cinnabar-type mercury selenide by DFT (LDA) -> volume 24.2 Å³ per atom [expt.: HgSe (F-43m): volume 28.15 Å³/atom (diffraction)]
Ge2 Mo1 Si2 Ti1 (space group F222) by DFT-PBE -> volume 14.8 Å³ per atom
Sn2GeSi (space group P-4m2) by r2SCAN+rVV10 -> volume 27.8 Å³ per atom
Ta5VC6 (space group P-3m1) by PET-MAD-S 1.6 (machine-learned potential) -> volume 10.7 Å³ per atom
Li2ClI (space group Amm2) by DFT (LDA) -> volume 22.5 Å³ per atom
ordered W0.25Mo0.75S2 (space group Imm2), +1% isotropic strain within the (010) plane by GFN1-xTB (tight binding) (remark: doubtful: it relaxed to a cell whose proportions differ from the given one's by over 8%) -> volume 17.9 Å³ per atom
ordered InSbSe0.5Te2.5 (space group Cm) by DFT (LDA) -> volume 29.5 Å³ per atom
CdCl2-type nickel chloride by rev-vdW-DF2 -> volume 19.5 Å³ per atom [expt.: volume 20.31 Å³/atom (diffraction)]
ordered In0.5Al0.5P0.5As0.5 (space group Pmm2), at a pressure of 1 GPa by WC -> volume 23.9 Å³ per atom
Al1 Ni2 Se2 (space group I4/mmm) by SevenNet-l3i5 (machine-learned potential) -> volume 17.0 Å³ per atom
Ag2 Mg1 (space group P6_3/mmc) by EAM (force field) -> volume 19.5 Å³ per atom
ordered CdS0.8Se0.2 (space group Cm) by Stillinger-Weber (force field) -> volume 25.4 Å³ per atom